GGA-PBEsol gives GaTaO4 (gallium tantalate) (Cmmm) ([100] axis strained uniaxially by +3%) a volume of 11.2 Å^3/atom. HSEsol gives TiMoGe2Si2 (C2) a volume of 14.1 Å^3/atom. r²SCAN gives Ge4HfV4W2Zr (I4mm) a volume of 15.4 Å^3/atom. PET-OMat-S (machine-learned potential) predicts that Na2Se4SnZn (I-42m) has a volume of 29.7 Å^3/atom. N12 predicts that TiPd2 (I4/mmm) has a volume of 15.1 Å^3/atom. r²SCAN+SOC predicts that AgBaLa2 (P4mm) has a volume of 36.8 Å^3/atom. r²SCAN predicts that CuRuW2 (Cmmm) has a volume of 14.2 Å^3/atom. GGA-PBEsol gives Cd2CoMgO4 (R3m) (remark: not the ground state) a volume of 13.7 Å^3/atom. GGA-PBEsol gives Mg4ZnO5 (R-3m) (-0.8% biaxial strain in the (0001) plane) a volume of 9.3 Å^3/atom. HSE predicts that K2H2Te (C2/c) has a volume of 27.8 Å^3/atom. r²SCAN predicts that Li3ClBr2 (Imm2) has a volume of 23.4 Å^3/atom. PET-OMat-S+D3(BJ) (machine-learned potential) gives LuAlBr6 (C2) a volume of 29.9 Å^3/atom. GGA-PBEsol predicts that CGe4 (R3m) (+2% (0001) biaxial strain) has a volume of 18.9 Å^3/atom. AM05 predicts that Ti2PdSb3 (P-4m2) has a volume of 19.6 Å^3/atom. r²SCAN predicts that RbCa4P2As (P4/mmm) has a volume of 34.3 Å^3/atom. optPBE-vdW predicts that Ba2BiNSr (P4/mmm) has a volume of 32.7 Å^3/atom. Measurements on GeOSr3 (Pnma) find a volume of 25.73 Å³/atom (diffraction). GGA-PBEsol gives cubic antiperovskite GeOSr3 a volume of 25.0 Å^3/atom. Measurements on unstrained Y2O3 (Ia-3) find a volume of 14.89 Å³/atom (diffraction). GGA-PBEsol predicts that A-type Y2O3 (P-3m1) (+2.4% biaxial strain in the (0001) plane) has a volume of 13.5 Å^3/atom. In the lab, LiGaO2 (Pna21) shows a volume of 10.75 Å³/atom (diffraction). GGA-PBEsol gives LiGaO2 (I41/amd) a volume of 8.7 Å^3/atom. r²SCAN+D3(BJ) gives MgO2Sn (I4mm) (+0.5% (100) biaxial strain) a volume of 16.8 Å^3/atom. rVV10 predicts that Br4CdSn (C2/m) has a volume of 32.0 Å^3/atom. GGA-PBEsol gives Ga2Al2N3Sb (Amm2) a volume of 15.5 Å^3/atom. HSEsol predicts that Al2IrPt (Cmmm) has a volume of 13.6 Å^3/atom. LDA predicts that Au3W2Zn (P4/mmm) has a volume of 15.4 Å^3/atom.